Simulation summary

LiNiPd2 (No. 123) by r2SCAN meta-GGA -> bulk modulus 114 GPa
MnAs (No. 129) by r2SCAN meta-GGA -> bulk modulus 24 GPa; vs lab value: MnAs (P63/mmc): bulk modulus 28.8 GPa (single crystal, Reuss value from compliances measured by Dörfler and Bärner)
Ag2Cu2O3 (No. 141) by r2SCAN+U -> bulk modulus 125 GPa
V2MoO8 (C2/m) by r2SCAN meta-GGA -> bulk modulus 169 GPa
NaBaB11C (No. 44) by r2SCAN+rVV10 -> bulk modulus 154 GPa
Rh6SbTe15 (No. 146) by r2SCAN meta-GGA -> bulk modulus 68 GPa
LaYH4 (I41/amd) by r2SCAN meta-GGA -> bulk modulus 73 GPa
LuFe3CoB (No. 191) by r2SCAN meta-GGA -> bulk modulus 156 GPa